Calculated properties

- Ni1 Y1 Zn4 [#160]: hybrid DFT (HSE06) (remark: without LO-TO splitting) highest Γ-point phonon frequency 266 cm⁻¹
- Cs1 Hg2 Rb1 S4 Tl2 [#3], +0.5% biaxial strain in the (001) plane: DFT (r2SCAN) (remark: without LO-TO splitting) highest Γ-point phonon frequency 353 cm⁻¹
- Li4 Ra1 Sb2 [#166], +0.5% biaxial strain in the (0001) plane: PET-MAD-S 1.6 (machine-learned potential) (remark: without LO-TO splitting) highest Γ-point phonon frequency 352 cm⁻¹
- Ag2 Cs1 Na1 Se2 [#164]: PET-MAD-S 1.6 (machine-learned potential) (remark: without LO-TO splitting) highest Γ-point phonon frequency 162 cm⁻¹
- AgH₃N₃C₃O₃Cl [#160]: DFT (r2SCAN) (remark: without LO-TO splitting) highest Γ-point phonon frequency 3335 cm⁻¹
- SnPbGe3Si3 [Pm], +0.8% biaxial strain in the (001) plane: SevenNet-0 (machine-learned potential) (remark: without LO-TO splitting) highest Γ-point phonon frequency 336 cm⁻¹
- Hg2 Se2 Sn1 Te2 [#3], at 6 GPa: DFT (r2SCAN) (remark: without LO-TO splitting) highest Γ-point phonon frequency 226 cm⁻¹
- Ti3Au [P4/mmm], +2% biaxial strain in the (001) plane: PET-OMAD-S (machine-learned potential) (remark: without LO-TO splitting) highest Γ-point phonon frequency 267 cm⁻¹
- I1 Li6 O5 P1 [#216]: DFT (r2SCAN) (remark: without LO-TO splitting) highest Γ-point phonon frequency 1018 cm⁻¹
- Mo7 Ti1 [#123], -3% biaxial strain in the (001) plane: hybrid DFT (HSE06) (remark: without LO-TO splitting) highest Γ-point phonon frequency 334 cm⁻¹
- ordered Mg₀.₆Hg₀.₄Te [#160], at 4 GPa: DFT (PBEsol) (remark: without LO-TO splitting) highest Γ-point phonon frequency 294 cm⁻¹
- As4 Cd1 Hg1 Sr4 [#8], +1% biaxial strain in the (001) plane, other dimensions held: hybrid DFT (HSE06) (remark: without LO-TO splitting) highest Γ-point phonon frequency 171 cm⁻¹
- Ag1 Au2 Cu2 [#15], +0.75% biaxial strain in the (001) plane: DFT (PBEsol) (remark: without LO-TO splitting) highest Γ-point phonon frequency 213 cm⁻¹
- Au5 Pt1 [#65], -2.4% biaxial strain in the (100) plane: DFT (r2SCAN) (remark: without LO-TO splitting) highest Γ-point phonon frequency 162 cm⁻¹
- V1 Zn3 [#221]: DFT (PBEsol) (remark: without LO-TO splitting) highest Γ-point phonon frequency 280 cm⁻¹
- PtMnSe4 [P2/m]: r2SCAN+rVV10 (remark: not the ground state; without LO-TO splitting) highest Γ-point phonon frequency 274 cm⁻¹
- Hg1 S4 Te2 Zn5 [#146]: DFT (PBEsol) (remark: without LO-TO splitting) highest Γ-point phonon frequency 316 cm⁻¹
- NiGe [P4/nmm]: hybrid DFT (HSE06) (remark: without LO-TO splitting) highest Γ-point phonon frequency 279 cm⁻¹
- B2 Ni1 Y1 [#38], at 6 GPa: DFT-LDA (remark: without LO-TO splitting) highest Γ-point phonon frequency 1059 cm⁻¹
- chalcopyrite CuAlS₂ [#122], -1.5% biaxial strain in the (110) plane: PET-OMAD-S (machine-learned potential) (remark: without LO-TO splitting) highest Γ-point phonon frequency 440 cm⁻¹; vs experiment: unstrained CuAlS2 (I-42d): highest zone-centre phonon 446 cm⁻¹ (single crystal, 300 K, Raman scattering)
- B1 W2 [#140]: PET-OMAD-S (machine-learned potential) (remark: without LO-TO splitting) highest Γ-point phonon frequency 559 cm⁻¹
- Mo4 W5 [#139], at 5 GPa: DFT (r2SCAN) (remark: without LO-TO splitting) highest Γ-point phonon frequency 264 cm⁻¹
- Cu2 In1 [#15]: CHGNet 0.3.0 (machine-learned potential) (remark: without LO-TO splitting) highest Γ-point phonon frequency 152 cm⁻¹
- ordered FeSn₀.₅Ge₀.₅ [#123]: hybrid DFT (HSE06) (remark: without LO-TO splitting) highest Γ-point phonon frequency 306 cm⁻¹
- I6 In2 Rb1 Sc1 [#146]: DFT (r2SCAN) (remark: without LO-TO splitting) highest Γ-point phonon frequency 190 cm⁻¹
- Au1 Mg1 Pt1 Sc1 [#216]: hybrid DFT (HSE06) (remark: without LO-TO splitting) highest Γ-point phonon frequency 268 cm⁻¹
- Cu1 Ga1 Rh2 [#225]: DFT (r2SCAN) (remark: without LO-TO splitting) highest Γ-point phonon frequency 233 cm⁻¹
- Ga1 Mn1 Ni2 [#225]: DFT (PBEsol) (remark: without LO-TO splitting) highest Γ-point phonon frequency 261 cm⁻¹
- Au1 Cu2 La1 [#123]: DFT (PBEsol) (remark: without LO-TO splitting) highest Γ-point phonon frequency 152 cm⁻¹
- stannite Cu2HgSnSe4 [I-42m], +0.5% uniaxial strain along [110]: DFT (r2SCAN) (remark: without LO-TO splitting) highest Γ-point phonon frequency 228 cm⁻¹
- Nb1 Ni5 [#216]: hybrid DFT (HSE06) (remark: without LO-TO splitting) highest Γ-point phonon frequency 451 cm⁻¹
- Al1 As3 In4 N2 [#160], on the lattice of Ga4AlN2As3: PET-OMAD-S (machine-learned potential) (remark: without LO-TO splitting) highest Γ-point phonon frequency 618 cm⁻¹